GLLB-SC run on Ga3AlN4 (Cm) finished: computed VBM–CBM gap = 3.4 eV [lab value: Ga3AlN4 (alloy, P63mc): band gap 3.95 eV (film, 106 nm, 300 K, spectroscopic ellipsometry)]
DFT (LDA) run on MgZnAsCl (P3m1), at 4.5 GPa finished: computed VBM–CBM gap = 0.0 eV
PBE0 run on Ga3ScO6 (R3, rhombohedral), keeping the Ga3AlO6 lattice finished: computed VBM–CBM gap = 6.4 eV
GLLB-SC run on ordered HfS0.5Se1.5 (P3m1, trigonal) finished: computed VBM–CBM gap = 0.9 eV [lab value: HfS0.5Se1.5 (alloy, P-3m1): band gap 1.35 eV (300 K, optical absorption edge)]